First-principles data

crystal  symmetry  case  method  remark  result  lab value
LaNiO3  R-3c  +1.2% uniaxial strain along [1-100]  SevenNet-0 (machine-learned potential)  -  cell volume per atom 11.8 Å3/atom  unstrained LaNiO3 (R-3c): volume 11.25 Å³/atom (diffraction)
LiNi5  P-62m, no. 189  -  MS-PBEl  doubtful: it includes the strain energy of another functional's geometry  enthalpy of formation 0.06 eV atom⁻¹  -
inverse spinel MgFe2O4  Imma, no. 74  -  r2SCAN  -  modulus of rigidity (Hill average) 82.34 GPa; E_Hill 214.9 GPa; maximum atom-resolved spin moment 3.919 Bohr magnetons; Poisson's ratio (Hill) 0.305; vL (polycrystal) 8.010 km/s  MgFe2O4 (alloy, Fd-3m): shear modulus 80.1 GPa (ultrasonics at 300 MPa); MgFe2O4 (spinel, Fd-3m): ordered moment 3.89 μB (for Fe, Fe3+ on tetrahedral A site, 14 mol% Mg on A sites, neutron diffraction)
γ′-Pt3Al  -  -0.8% biaxial strain in the (110) plane  LDA  -  cell volume per atom 14.2 Å3/atom  -
PbAs2O2F8  P-1  -  HSE06  -  computed band gap Eg 4.95 eV  -
PtCo2CuAl4  R-3m, no. 166  -  PET-OMat-S (machine-learned potential)  -  modulus of rigidity (Hill average) 57.79 GPa; E_Hill 154.3 GPa; elastic constant C11 267.4 GPa; elastic constant C12 110.5 GPa; elastic constant C13 88.49 GPa; elastic constant C33 296.1 GPa  -
A15 Ta3Au  -  -1.2% uniaxial strain along [110]  PBEsol  -  DOS near EF (about ±0.2 eV) 1.451 states/eV per atom; E_strain 0.848 meV atom⁻¹; uniaxial stress (tension positive) -1.675 GPa  -
AgAlO2  Pna21  +1% uniaxial strain along [010]  PBEsol  -  median of the energy distribution of optical transitions 6.954 eV; E_strain 0.363 meV atom⁻¹; uniaxial stress (tension positive) 0.964 GPa  -
Y2OsPt3Si4  P-4m2  -  r2SCAN  -  DOS near EF (about ±0.2 eV) 0.286 states/eV per atom; modulus of rigidity (Hill average) 79.80 GPa; E_Hill 208.6 GPa; elastic constant C11 289.4 GPa; elastic constant C12 117.1 GPa; elastic constant C13 134.8 GPa  -
Ba2Ru3O8  C2/m, no. 12  -3.6% biaxial strain in the (001) plane, other dimensions held  MACE-MPA-0 (machine-learned potential)  -  E_strain 26.90 meV atom⁻¹; average of the two in-plane principal stresses (tension taken as positive) -8.318 GPa  -
PrCuO3  R-3c, no. 167  -  PBEsol  -  cell parameter a 5.485 Å; unit-cell edge length c 12.73 Å; D_calc 7.585 g/cc; average nearest-neighbor distance 2.025 Å; shortest Pr–neighbor distance in the first coordination shell 2.228 Å; longest Pr bond length in the first coordination shell 2.228 Å  -
W2Ir3Ni3  P-6m2, no. 187  -  MS0  -  DOS near EF (about ±0.2 eV) 0.739 states/eV per atom  -
Si2CGe  Pmc21, no. 26  -1% biaxial strain in the (100) plane  AM05  -  cell volume per atom 14.9 Å3/atom  -
Fe2Co2Pd3  R3m, no. 160  +1.6% biaxial strain in the (0001) plane  r2SCAN  -  cell volume per atom 13.6 Å3/atom  -
Cu2As2O7  C2/m  -  r2SCAN  -  magnetization M 0.18 μ_B/atom  -
MgZnSe2  P3m1  -  PBEsol  -  static dielectric constant κ 8.8  -